Computed values

## SrCaBr2 [R-3m], +1.5% uniaxial strain along [1-100]
hybrid DFT (HSE06) results
density of states within about 0.2 eV of the Fermi level: 0.305 states/eV per atom
mean Fermi velocity: 4.666 10⁵ m/s
energy relative to the unstrained cell: 0.515 meV/atom
uniaxial stress, positive in tension: 0.269 GPa

## ZrNbAs [I4/mmm], +0.8% biaxial strain in the (001) plane
hybrid DFT (HSE06) results
density of states within about 0.2 eV of the Fermi level: 0.453 states/eV per atom
energy relative to the unstrained cell: 2.621 meV/atom
mean in-plane stress, positive in tension: 2.657 GPa

## AgCu2Sn [P4mm]
WC results
density of states within about 0.2 eV of the Fermi level: 0.276 states/eV per atom
mean Fermi velocity: 9.244 10⁵ m/s

## Zr2HfC3 [Immm]
MS-B86bl results
density of states within about 0.2 eV of the Fermi level: 0.140 states/eV per atom

## zincblende manganese monotelluride
PBEsol+SOC results
remark: not the ground state
density of states within about 0.2 eV of the Fermi level: 0.499 states/eV per atom
largest spin moment on one atom: 4.346 μB
largest orbital moment on one atom, in size: 0.024 μB
lab value: MnTe (NiAs type, P63/mmc): ordered moment 5 μB (for Mn)

## HfTiNb₈ [Cmmm], +1.5% (010) biaxial strain
HSE03 results
density of states within about 0.2 eV of the Fermi level: 1.247 states/eV per atom
mean in-plane stress, positive in tension: 1.610 GPa

## WSnS₂Se₂ [R3m]
DFT (LDA) results
density of states within about 0.2 eV of the Fermi level: 0.330 states/eV per atom

## CaOs₂As₂ [I4/mmm]
SCAN results
density of states within about 0.2 eV of the Fermi level: 0.317 states/eV per atom

## dicobalt boride [I4/mcm], (001) biaxial strain, ε∥ = +1.6%, ε⊥ = 0
DFT (LDA) results
density of states within about 0.2 eV of the Fermi level: 1.149 states/eV per atom
spin polarisation near the Fermi level: -51.06 %
largest spin moment on one atom: 0.925 μB
lab value: unstrained Co2B (tetragonal CuAl2-type, I4/mcm): ordered moment 0.8 μB (for Co)

## TaRhRu₂ [I4̄m2]
DFT-PBEsol results
density of states within about 0.2 eV of the Fermi level: 0.885 states/eV per atom
mean Fermi velocity: 4.187 10⁵ m/s
shear modulus (Hill average): 148.1 GPa
Young's modulus (Hill average): 381.2 GPa
elastic constant C11: 412.6 GPa
elastic constant C12: 248.3 GPa

## NbNiGe [P4/nmm]
hybrid DFT (HSE06) results
density of states within about 0.2 eV of the Fermi level: 0.626 states/eV per atom

## TaIn₃ [I4/mmm]
r2SCAN+SOC results
density of states within about 0.2 eV of the Fermi level: 0.222 states/eV per atom

## ZrPtZn2 [F-43m]
DFT (LDA) results
density of states within about 0.2 eV of the Fermi level: 0.397 states/eV per atom
mean Fermi velocity: 3.502 10⁵ m/s

## cubic tungsten monocarbide, in the unit cell of TiC
DFT-PBEsol results
density of states within about 0.2 eV of the Fermi level: 0.494 states/eV per atom

## CoFePt2 [I-4m2]
hybrid DFT (HSE06) results
remark: not the ground state
density of states within about 0.2 eV of the Fermi level: 0.295 states/eV per atom
spin polarisation near the Fermi level: -43.97 %
largest spin moment on one atom: 3.601 μB

## YRh₂Sn [I4/mmm]
AM05 results
density of states within about 0.2 eV of the Fermi level: 0.387 states/eV per atom
mean Fermi velocity: 5.509 10⁵ m/s